Simulation summary

Formula; Space group; Case; Method; Remark; Result; expt.
La4SiSeS2; P2/m; -; PBEsol; -; bulk modulus 76 GPa; -
YZr2Rh3 intermetallic; P4/mmm, No. 123; -; HSE06; -; ΔEf -1.0 eV per atom; -
4H-S2Sn; -; +2% biaxial strain in the (0001) plane; rev-vdW-DF2; -; "softest optical mode frequency at q = 0 (negative if unstable) 28.32 1/cm; average lattice thermal conductivity at room temperature 6.997 W/mK; in-plane (⊥ c) lattice thermal conductivity at room temperature 9.587 W/mK; lattice thermal conductivity in the c direction at room temperature 1.818 W/mK; mean κ_lat of the monoisotopic crystal at room temperature 7.105 W/mK"; S2Sn (P-3m1): thermal conductivity 3.45 W/(m K) (nanostructure, 16 nm, in the basal plane, 295 K, microfabricated thermoelectric measurement platform)
Sc2NbZn intermetallic; P4/mmm, No. 123; on the lattice of Sc2ZrZn; PET-MAD-S 1.6 (machine-learned potential); without LO-TO splitting; highest phonon wavenumber at q = 0 (without LO–TO splitting) 182 1/cm; -
SrWF6 (strontium tungsten fluoride); P312, No. 149; -; rSCAN; doubtful: it includes the strain energy of another functional's geometry; ΔEf -3.1 eV per atom; -
AgAlO2; P63/mmc; +2% uniaxial strain along [0001]; PET-OMAD-S (machine-learned potential); -; cell volume per atom 11 A^3/atom; unstrained AgAlO2 (P63/mmc): volume 11.09 Å³/atom (diffraction)
Ca4P2O; I4/mmm; -; PBEsol+D3(BJ); -; calculated energy gap 1.2 eV; -
AsCa2Cu2Sb; P-6m2, No. 187; -2.4% biaxial strain in the (10-10) plane; MS-PBEl; -; "density of electronic states g(E) within roughly 0.2 eV on either side of the Fermi level 0.170 states/eV per atom; strain energy Es 11.10 meV atom⁻¹; average in-plane stress (tensile positive) -3.256 GPa"; -
AsInSeZn; R3m, No. 160; -; PBEsol; without LO-TO splitting; highest phonon wavenumber at q = 0 (without LO–TO splitting) 231 1/cm; -
EuGe2-type BaSi2; -; -2.4% uniaxial strain along [11-20]; rMS-RPBEl; -; "density of electronic states g(E) within roughly 0.2 eV on either side of the Fermi level 0.270 states/eV per atom; ⟨vF⟩ 5.637 10⁵ m/s; strain energy Es 4.605 meV atom⁻¹; applied uniaxial stress (σ > 0 for tension) -2.443 GPa"; -
TiVGe; P4/nmm; -; HSE06; without LO-TO splitting; highest phonon wavenumber at q = 0 (without LO–TO splitting) 340 1/cm; -
ClSbSr4Te2; I4/mmm, No. 139; -; HSE06; -; calculated energy gap 1.8 eV; -
Sr2Mg3O5 (strontium magnesium oxide); Immm, No. 71; -0.8% uniaxial strain along [001]; rVV10; -; cell volume per atom 13 A^3/atom; -
stannite Cu2HgSiTe4; -; +3% biaxial strain in the (110) plane; PBEsol; -; "strain energy Es 14.38 meV atom⁻¹; average in-plane stress (tensile positive) 2.781 GPa"; -
ZrSe3; P21/m; -1.5% biaxial strain in the (001) plane; HSE03+SOC; -; calculated min. direct gap 0.905 eV; -
SrYAgSe3 (strontium yttrium silver selenide); Cmcm, No. 63; -; PBEsol; -; cell volume per atom 25 A^3/atom; -
Cd5S3Te2; I-4m2, No. 119; -1.5% uniaxial strain along [001]; HSE06; -; "calculated min. direct gap 1.377 eV; strain energy Es 0.500 meV atom⁻¹; applied uniaxial stress (σ > 0 for tension) -0.358 GPa"; -
L12 MnNi3; Pm-3m, No. 221; -2% uniaxial strain along [001]; r2SCAN+SOC; -; "density of electronic states g(E) within roughly 0.2 eV on either side of the Fermi level 0.511 states/eV per atom; maximum spin magnetic moment on a single atom 3.614 μB; maximum magnitude of the site-projected orbital moment 0.033 μB"; unstrained MnNi3 (Pm-3m): ordered moment 3.5 μB (for Mn, roughly)
Sc2InAlN4 (scandium indium aluminum nitride); P4mm, No. 99; -; PBEsol; doubtful: two programs disagree under PBEsol; softest optical mode frequency at q = 0 (negative if unstable) -74.68 1/cm; -
La6MoO12 (lanthanum molybdenum oxide); R-3, No. 148; +1.5% biaxial strain in the (10-10) plane, other dimensions held; r²SCAN; -; static dielectric constant ε0 42; -
ceria (CeO2); -; -2.4% biaxial strain in the (001) plane; optB88-vdW; -; "strain energy Es 16.80 meV atom⁻¹; average in-plane stress (tensile positive) -8.380 GPa"; -
Ca2Cl2SiSr; Immm, No. 71; -; rVV10; -; softest optical mode frequency at q = 0 (negative if unstable) 57.83 1/cm; -
Zn2HfO4; Imma; -; mBJ; -; calculated min. direct gap 4.473 eV; -
La2RhSe (lanthanum rhodium selenide); R-3m, No. 166; -; LDA; -; cell volume per atom 26 A^3/atom; -
AsO4V; I4_1/amd, No. 141; -; PBEsol; -; ΔEf -1.7 eV per atom; -
As3Cd3HgPSb4; R3m, No. 160; -; HSE06; -; calculated energy gap 0.0 eV; -
Rb2KInI4 (rubidium potassium indium iodide); P2/m, No. 10; -; HSE06; -; calculated min. direct gap 3.709 eV; -
Ca2AgIn; P4/mmm; -; r²SCAN; -; ΔEf -0.4 eV per atom; -
spinel N4Zr3; -; -; HSE06; -; calculated energy gap 1.6 eV; N4Zr3 (phase not stated): band gap 2.2 eV (approximate value)
MgCd3STe3; Pm; -; r²SCAN; -; cell volume per atom 32 A^3/atom; -
Al4C2SSe; I-4, No. 82; +5.4% shear strain between [100] and [001]; r²SCAN; -; "average nearest-neighbor distance 2.066 angstrom; smallest first-neighbour distance of selenium 2.438 angstrom; maximum first-shell bond length around selenium 2.500 angstrom"; -
C2HfSiTa2; I4mm, No. 107; on the lattice of Ta2NbC2Si; PBEsol; -; softest optical mode frequency at q = 0 (negative if unstable) 80.82 1/cm; -